Computed values

PBEsol predicts that epsilon-FeSi (space group P213) (+1% biaxial strain in the (111) plane) (remark: doubtful: the gap is so narrow that the bands may be crossed or inverted) has a theoretical minimum vertical band gap of 0.147 eV. As measured, unstrained FeSi (cubic FeSi (B20), P213) has a smallest direct gap of 0.07 eV (single crystal, 7 K, spectroscopic ellipsometry).

HSE06@PBE gives Ga2AlN3 (space group R3) a theoretical minimum vertical band gap of 3.683 eV. Experimentally, Ga2AlN3 (alloy, P63mc) has a band gap of 4.09 eV (film, photoluminescence peak).

r²SCAN gives B3 silver(I) bromide (+1% biaxial strain in the (001) plane) a theoretical minimum vertical band gap of 1.466 eV. Experiment gives unstrained AgBr (phase not stated) a smallest direct gap of 4.44 eV (4.2 K, exciton peak plus binding energy, optical absorption).

r2SCAN+rVV10 gives GeSiC2 (space group P-6m2) (+0.75% biaxial strain in the (0001) plane) a theoretical minimum vertical band gap of 1.790 eV.